Formula	Space group	System	measured	Method	Remark	Result
Mo₂WAl	Fm-3m	-	-	PBEsol+DMFT	-	calculated band gap 0.00 eV
β-MoB	Cmcm	+2.4% biaxial strain in the (100) plane	unstrained MoB (I41/amd): volume 10.23 Å³/atom (diffraction)	MACE-MPA-0 (machine-learned potential)	-	V/N 10.7 Å3/atom
CaGeIn4Se8	R3m	-	-	r2SCAN meta-GGA	-	N(E) within ~0.4 eV of EF 0.131 states/eV per atom
ordered Sn₀.₅Ge₀.₂Si₀.₃	R3m	at a pressure of 2 GPa	-	r2SCAN meta-GGA	-	lowest Γ-point phonon frequency excluding acoustic modes (imaginary reported as negative) 29.81 1/cm
TaTiSi	I4/mmm	-	-	HSE06 hybrid DFT	-	lowest Γ-point phonon frequency excluding acoustic modes (imaginary reported as negative) 102.0 1/cm
ordered Na₀.₅Li₀.₅CuS	Imm2	-	-	optB88-vdW	-	electron effective mass 0.12 m₀
LaNbSe₄	P2/c	-	-	GGA-PBEsol	-	polycrystalline shear modulus in the Voigt-Reuss-Hill approximation 17.97 GPa; VRH Young's modulus 49.06 GPa; Poisson's ratio νH in the Hill approximation 0.365; speed of sound (longitudinal, polycrystalline) 3.792 km s⁻¹; shear sound speed (polycrystalline) 1.750 km s⁻¹
InB₃AsSb₃	P3m1	-	-	TASK	-	N(E) within ~0.2 eV of EF 0.224 states/eV per atom
AgAuSrSnCl₆	R3	-	-	r2SCAN meta-GGA	-	ω_max(Γ) of the simulation cell 237.4 1/cm
CN₆O	Pnma	at a pressure of 2 GPa	-	r2SCAN+D3(BJ)	-	maximum first-shell bond length around nitrogen 1.395 Å; dilatation ΔV/V -11.23 %
Hf₃Si₂	P4/mbm	+1% (001) biaxial strain	-	HSE12s+SOC	-	N(E) within ~0.2 eV of EF 0.545 states/eV per atom
Al3PSb2	I-4m2	+1% biaxial strain in the (110) plane, other dimensions held	-	r2SCAN meta-GGA	-	ΔE vs. the undeformed cell 2.354 meV atom⁻¹; average in-plane stress (tensile positive) 1.408 GPa
NbRuMo₄	P3m1	-	-	HSE06 hybrid DFT	-	N(E) within ~0.2 eV of EF 0.572 states/eV per atom
Ni₃Cu₂Ge	Cmmm	-	-	GGA-PBEsol	-	E_form -0.17 eV/atom
Al2Ga2P2BiSb	Pmm2	-	-	GGA-PBEsol	without LO-TO splitting	ω_max(Γ) 389 1/cm
TiIr	Cmmm	-	-	GGA-PBEsol	-	N(E) within ~0.2 eV of EF 0.770 states/eV per atom; mean Fermi speed 3.732 10⁵ m/s; polycrystalline shear modulus in the Voigt-Reuss-Hill approximation 80.41 GPa; VRH Young's modulus 217.5 GPa; Poisson's ratio νH in the Hill approximation 0.353; speed of sound (longitudinal, polycrystalline) 5.083 km s⁻¹